Benchmark for rock-salt MnO

### Density
| source | value | notes |
|---|---|---|
| HSE06 | 5.43 g/cm³ | calculated |
| r2SCAN+U | 5.38 g/cm³ | calculated |
| r2SCAN+U+rVV10 | 5.43 g/cm³ | calculated |
| r2SCAN | 5.48 g/cm³ | calculated |
| PBE0 | 5.42 g/cm³ | calculated |
| r2SCANh | 5.47 g/cm³ | calculated |
| PBE+U | 5.14 g/cm³ | calculated |
| r2SCAN+rVV10 | 5.53 g/cm³ | calculated |
| measured | 5.39 g/cm³ | single crystal, 298 K |
| measured | 5.365 g/cm³ | manganosite, from cell volume |
| measured | 5.45 g/cm³ | 298 K |
| measured | 5.43 g/cm³ | 293 K |

### Band gap
| source | value | notes |
|---|---|---|
| PBE0 | 3.65 eV | calculated |
| LDA | 0.58 eV | calculated |
| mBJ, on the r2SCAN+U structure | 2.83 eV | calculated |
| r2SCANh | 2.73 eV | calculated |
| PBEsol | 0.86 eV | calculated |
| PBEsol with ACBN0's U's, on the r2SCAN+U structure | 2.52 eV | calculated |
| r2SCAN+U | 2.09 eV | calculated |
| vdW-DF3-opt2 | 0.97 eV | calculated |
| r2SCANh, on the r2SCAN+U structure | 2.67 eV | calculated |
| GW (G₀W₀@r2SCAN) | 2.76 eV | calculated |
| PBE | 0.85 eV | calculated |
| HSE06 | 2.94 eV | calculated |
| AM05 | 0.91 eV | calculated |
| vdW-DF-cx | 0.99 eV | calculated |
| measured | 3.6 eV | 298 K |
| measured | 3.7 eV | - |

### LO phonon
| source | value | notes |
|---|---|---|
| BLYP | 413 cm⁻¹ | calculated |
| RPBE | 427 cm⁻¹ | calculated |
| HSEsol | 549 cm⁻¹ | calculated |
| HSE06 | 542 cm⁻¹ | calculated |
| PBEsol | 428 cm⁻¹ | calculated |
| PBEsol+U, on the crystal relaxed again in that | 507 cm⁻¹ | calculated |
| LDA | 412 cm⁻¹ | calculated |
| r2SCAN+U, with HSE06's ε∞ | 541 cm⁻¹ | calculated |
| PBEsol+U, on the crystal relaxed again in that, with a U of 3.9 eV on Mn | 513 cm⁻¹ | calculated |
| PBE+U | 500 cm⁻¹ | calculated |
| PBE0 | 545 cm⁻¹ | calculated |
| revPBE | 427 cm⁻¹ | calculated |
| B3LYP | 525 cm⁻¹ | calculated |
| measured | 570 cm⁻¹ | reflectance |
| measured | 552 cm⁻¹ | rocksalt, 298 K, IR reflectance |
| measured | 550 cm⁻¹ | rocksalt, 298 K, IR reflectance |

### Lattice thermal conductivity at 300 K
| source | value | notes |
|---|---|---|
| r2SCAN+U | 14 W/(m K) | calculated |
| measured | 11.8 W/(m K) | thermal conductivity, manganosite, 298 K |
| measured | 11 W/(m K) | thermal conductivity, 298 K |
| measured | 0.1 W/(cm K), or 10 W/(m K) | thermal conductivity, single crystal, 310 K, Verneuil-grown, unannealed |

### Highest zone-center phonon (calculated without LO-TO splitting)
| source | value | notes |
|---|---|---|
| LAK | 232 cm⁻¹ | calculated |
| PBEsol | 281 cm⁻¹ | calculated |
| HSE06 | 247 cm⁻¹ | calculated |
| BEEF-vdW | 178 cm⁻¹ | calculated |
| MS2 | 222 cm⁻¹ | calculated |
| r2SCAN+rVV10 | 245 cm⁻¹ | calculated |
| r2SCAN | 236 cm⁻¹ | calculated |
| rVV10 | 261 cm⁻¹ | calculated |
| PBE | 257 cm⁻¹ | calculated |
| BLYP | 141 cm⁻¹ | calculated |
| optB86b-vdW | 278 cm⁻¹ | calculated |
| PBE0 | 247 cm⁻¹ | calculated |
| r2SCAN+D4 | 239 cm⁻¹ | calculated |
| LDA | 300 cm⁻¹ | calculated |
| measured | 292 cm⁻¹ | antiferromagnetic, rhombohedrally distorted rocksalt, single crystal, 5 K, far-infrared reflectivity |
| measured | 293.6 cm⁻¹ | rhombohedrally distorted rock salt, type-II antiferromagnetic, single crystal, 4.3 K, inelastic neutron scattering |

### Transverse speed of sound
| source | value | notes |
|---|---|---|
| r2SCAN+U | 3.56 km/s | calculated |
| measured | 3.581 km/s | rock salt, single crystal, 303 K, Hill average from single-crystal constants, resonance |
| measured | 3.587 km/s | rock salt, 280 K, Hill average of single-crystal constants, pulse ultrasonics |
| measured | 3.573 km/s | rock salt, single crystal, 296 K, Hill average from single-crystal constants, ultrasonic pulse |
| measured | 3.59 km/s | 293 K |

### Formation energy
| source | value | notes |
|---|---|---|
| PBE0 | -1.912 eV/atom | calculated |
| PBE+U | -1.988 eV/atom | calculated |
| vdW-DF2 | -1.585 eV/atom | calculated |
| vdW-DF-cx | -1.353 eV/atom | calculated |
| revPBE | -1.224 eV/atom | calculated |
| r2SCAN | -1.873 eV/atom | calculated |
| BLYP | -1.384 eV/atom | calculated |
| PBEsol | -1.195 eV/atom | calculated |
| SCAN | -1.81 eV/atom | calculated |
| rev-vdW-DF2 | -1.388 eV/atom | calculated |
| r2SCAN+rVV10 | -1.918 eV/atom | calculated |
| HSE06 | -1.893 eV/atom | calculated |
| PBE | -1.255 eV/atom | calculated |
| BEEF-vdW, with its ensemble's spread | -1.476 eV/atom | calculated |
| measured | -385.2 kJ/mol, or -1.996 eV/atom | formation enthalpy, powder, tabulated thermochemical value |
| measured | -403.8 kJ/mol, or -2.0923 eV/atom | formation enthalpy, 298 K |

### Bulk modulus
| source | value | notes |
|---|---|---|
| r2SCAN+U | 161 GPa | calculated |
| r2SCAN | 165 GPa | calculated |
| measured | 148 GPa | halite, static compression |

### Debye temperature
| source | value | notes |
|---|---|---|
| r2SCAN+U | 534 K | calculated |
| measured | 534.5 K | rock salt, single crystal, 296 K, from elastic constants, Hill average from single-crystal constants |
| measured | 525.7 K | 298 K, from elastic constants |
| measured | 533 K | 298 K, from elastic constants |